orthorhombic Ga3PdSr(110) surface (Cmcm); DFT (r2SCAN); surface energy: 0.94 J/m²
triclinic NbCuO3F (P-1); r²SCAN+U; density: 5.35 g/cm³; energy above competing phases: 40 meV/atom
monoclinic Ag5GeO4(011) surface (P21/c); DFT (r2SCAN); surface energy: 0.67 J/m²
hexagonal CoMnGe (P63mc); DFT (r2SCAN) (remark: the magnetic order is undecided); largest atomic moment: 3.54 μB; magnetisation: 0.00 T; size of the spin polarisation at Fermi level: 0.00 %; lead of parallel spins over the best other order: -1 meV per magnetic atom [measured: CoMnGe (hexagonal Ni2In-type, P63/mmc): ordered moment = 2.4 μB (for Mn, NMR); CoMnGe (orthorhombic TiNiSi-type, Pnma): saturation moment per atom = 1.287 μB (literature measurement)]
HgZn2Te2S (Cmc21); the study of doping limits (r²SCAN+rVV10, against HSE06's band edges); n-type doping limit below the conduction-band bottom: 0.19 eV; p-type doping limit above the valence-band top: -0.24 eV; higher doping limit: 0.19 eV
monoclinic C2O2N2Br2 (P21/c); r²SCAN+rVV10; calculated band gap: 2.46 eV
V6RuGa (P4/mmm); DFT (r2SCAN); volume: 13.3 Å³ per atom
monoclinic CoPr3C4(001) surface (C2/m), treated as non-magnetic; DFT (r2SCAN); surface energy: 1.16 J/m²